crystal & symmetry & case & method & volume per atom [Å³ per atom] & observed \\
\hline
CdHgSe2 & #156 & - & SevenNet-0 (machine-learned potential) & 30 & - \\
CsF9Rb2V2 & #194 & - & PBE+U & 19 & - \\
Rh & - & - & MEAM (force field) & 14 & volume 13.75 Å³/atom (diffraction) \\
Ba2LaNbO6 & C2/m & - & DFT-r2SCAN & 16 & volume 15.61 Å³/atom (300 K, diffraction) \\
FeNi9Pt2 & #123 & - & PET-OMat-S (machine-learned potential) & 12 & - \\
CGe8Si7 & #8 & - & DFT (LDA) & 19 & - \\
In3Lu & #221 & - & DFT (LDA) & 22 & volume 23.59 Å³/atom (diffraction) \\
MnNiPdPt & #47 & under an applied pressure of 16 GPa & PET-OMat-S (machine-learned potential) & 12 & - \\
Mn3O4 & #43 & -0.8% uniaxial strain parallel to [001] & DFT-PBEsol & 11 & unstrained Mn3O4 (I41/amd): volume 11.22 Å³/atom (diffraction) \\
ReS4Zn & #10 & - & DFT-PBEsol & 17 & - \\
AlGaN2 & #156 & - & DFT (LDA) & 11 & - \\
NbO10Ta3 & #25 & +4.5% uniaxial strain parallel to [001] & DFT-r2SCAN & 13 & - \\